Calculated properties

## IrAsTe [P2_13]
HSE06 hybrid DFT results
calculated bandgap energy: 1.45 eV

## half-Heusler MgAuSn
r2SCAN meta-GGA results
calculated bandgap energy: 0.00 eV

## BiInS3 [Pnma]
HSE06 hybrid DFT results
calculated bandgap energy: 2.21 eV
experiment: BiInS3 (Pnma): band gap 1.3 eV (film, 500 nm, optical absorption)

## spinel ZnGa2O4 [Fd-3m], start: HSE06
GW (G0W0 from HSE06) results
calculated bandgap energy: 5.46 eV

## HfGe2MoTe3O2F16 [C2]
HSE06 hybrid DFT results
calculated bandgap energy: 2.77 eV

## BaAgCuTe2 [Pnma]
HSE06+D3 results
calculated bandgap energy: 1.36 eV

## Ta12Ge2C11 [P-3m1]
r2SCAN meta-GGA results
calculated bandgap energy: 0.00 eV

## In8Ga6AlMoF32 [P2/m]
HSE06 hybrid DFT results
calculated bandgap energy: 3.35 eV

## SrGe [P212121]
r2SCAN meta-GGA results
calculated bandgap energy: 0.49 eV

## Ru4TeSe7 [R3]
HSE06 hybrid DFT results
calculated bandgap energy: 1.08 eV

## OsSi2P4 [Cm]
DD-r2SCANH with spin-orbit coupling results
calculated bandgap energy: 1.03 eV

## Rb2BaMo2O8 [R-3m]
HSE06 hybrid DFT results
calculated bandgap energy: 6.02 eV
experiment: optical gap 4.4 eV (UV/Vis-NIR absorption edge)